First-principles data

formula & symmetry & case & functional & remark & calculated band gap [eV] & measured \\
\hline
K$_{2}$PdSe$_{10}$ & #55 & - & r2SCANh & - & 1.71 & - \\
HoMnO3 & P63cm & - & r2SCAN+rVV10 & 4f levels left out & 1.00 & optical gap 1.35 eV (powder, absorption edge) \\
ZnSO$_{4}$·7H$_{2}$O & #19 & - & PBE0 & - & 7.47 & - \\
Mo$_{3}$O$_{8}$Zn$_{2}$ & #186 & based on the r²SCAN + U crystal structure & G0W0 from PBE & - & 2.73 & band gap 1.9 eV \\
Hg7InS6Cl5 & P-1 & on the r2SCAN structure & HSE06 with spin-orbit coupling & - & 2.52 & Hg7InS6Cl5 (triclinic): band gap 2.54 eV \\
ClO$_{8}$Pb$_{2}$Se$_{2}$V & #4 & - & PBE0 & - & 3.44 & ClO8Pb2Se2V (monoclinic): band gap 2.41 eV \\
Rb3Nb2AsSe11 & Cc & on the r2SCAN+rVV10 structure & GLLB-SC & - & 2.17 & - \\
Ba3Tb2P4S16 & Pbcn & on the r2SCAN structure & LC-ωPBE & 4f levels left out & 8.50 & - \\
SrZrO3 & Pnma & on the r2SCAN structure & LC-ωPBE & - & 10.88 & - \\
CdCuO$_{6}$Se$_{2}$ & #14 & r2SCAN-optimized structure & r2SCAN0 & - & 5.43 & - \\
cubic double perovskite AlNbO$_{6}$Sr$_{2}$ & - & - & r²SCAN & - & 3.50 & - \\
Br$_{5}$Pb$_{2}$Rb & #140 & based on the r²SCAN-rVV10 crystal structure & evGW0 & - & 4.88 & optical gap 3.42 eV (polarized optical absorption edge) \\
M'-YTaO4 & P2/c & on the r2SCAN structure & G0W0 from r2SCAN & - & 6.30 & band gap 5.1 eV (powder, absorption edge and luminescence excitation) \\
AsK$_{3}$Nb$_{2}$Se$_{11}$ & #9 & - & HSE06+D3 & - & 1.92 & - \\
In$_{2}$S$_{5}$Zn$_{2}$ & #160 & based on the r²SCAN-rVV10 crystal structure & HISS & - & 1.19 & band gap 2.65 eV (IIIa, 77 K, direct, E perpendicular to c, reflection) \\
α-O$_{8}$P$_{2}$Sr$_{3}$ & - & - & PBE+D3 & - & 5.64 & - \\
Be3Al2Si6O18 & P6/mcc & - & HSE & - & 7.24 & band gap 8.9 eV (single crystal, 300 K, estimate from VUV reflection and luminescence excitation spectra) \\
Cs2ZnGe3S8 & P21/c & on the r2SCAN+rVV10 structure & CAM-B3LYP & it relaxed far from the starting structure & 6.01 & Cs2ZnGe3S8 (phase not stated): band gap 3.32 eV \\
I$_{3}$PbTl & #63 & - & HSE06+D3 & - & 2.69 & band gap 2.25 eV (single crystal) \\
rock-salt CaTe & Fm-3m & on the r2SCAN+rVV10 structure & G0W0 from r2SCAN & - & 3.28 & optical gap 4.1 eV \\
HLi & #225 & r2SCAN-optimized structure & DD-r2SCANH & - & 5.13 & - \\
α-Cl$_{9}$Cs$_{3}$Sb$_{2}$ & #150 & - & PBE0 & - & 3.73 & band gap 2.96 eV (powder, diffuse reflectance) \\
beta-Ga$_{2}$O$_{3}$ & #12 & r2SCAN-optimized structure & G0W0 from r2SCAN & - & 4.83 & band gap 4.85 eV (β) \\
Bi2Hg3S2Cl8 & C2/m & on the r2SCAN+rVV10 structure & G0W0 from HSE06 & - & 4.89 & band gap 3.26 eV (optical measurement) \\